HSE06 gives B2 Mo₀.₅W₀.₅ a formation energy from the elements of -0.01 eV atom⁻¹. r2SCAN predicts that MnB (space group I41/amd) (at 10 GPa) has a mean atomic volume of 8.1 A^3/atom. As measured, MnB (Pnma) at ambient pressure has a volume of 8.58 Å³/atom (diffraction). r2SCAN predicts that rhombohedral Ni₂AgIn₄ (space group R3̄m) has a formation energy from the elements of -0.08 eV atom⁻¹. PET-OMat-S (machine-learned potential) predicts that CoIn4 (space group Im-3m) has a formation energy from the elements of 0.04 eV atom⁻¹. SevenNet-0 (machine-learned potential) gives AlSe2 (space group P1) (remark: doubtful: it includes the strain energy of another functional's geometry) a formation energy from the elements of -0.61 eV atom⁻¹. r2SCAN gives rhombohedral Ir₃Si₄ (space group R3̄m) a DOS near EF (about ±0.2 eV) of 0.263 states/eV per atom. N12 gives monoclinic SnGe₅S₃Te₃ (space group Cm) (remark: doubtful: it includes the strain energy of another functional's geometry) a formation energy from the elements of -0.12 eV atom⁻¹. r2SCAN0 predicts that monoclinic C₂₆H₁₆S₂ (space group P2₁/c) has a calculated band gap of 3.81 eV. HSE06 predicts that rhombohedral ZnIn₂GeO₆ (space group R3) has a mean atomic volume of 11.2 A^3/atom. PBEsol gives KHBr2 (space group I4/mcm) (+4.5% shear strain between [001] and [100]) an E_strained − E_unstrained of 0.908 meV/atom and a shear stress of 0.237 GPa. HLE17 predicts that cubic CaMn₇O₁₂ (space group Im3̄) (remark: not the ground state) has a total magnetic moment per atom of 1.35 μB per atom. r2SCAN+SOC predicts that tetragonal Ca₂ZrPt₇P₃ (space group I4̄m2) has a formation energy from the elements of -1.09 eV atom⁻¹. r2SCAN predicts that monoclinic Sn₂Zn₄SSe₅ (space group Cm) has a formation energy from the elements of -0.63 eV atom⁻¹. r2SCAN gives tetragonal Fe₃B (space group I4̄2m) (-3.6% biaxial strain in the (100) plane, other dimensions held) a calculated band gap of 0.00 eV. GW (G0W0@PBEsol) predicts that rhombohedral CaCdC₂O₆ (space group R3̄) (on the lattice of CaMgC2O6) has a calculated lowest direct band-gap energy E_dir of 7.612 eV. PBEsol predicts that tetragonal Ti₄Mn₃Pd (space group P4/mmm) (+1.6% uniaxial strain along [110]) has a calculated band gap of 0.00 eV.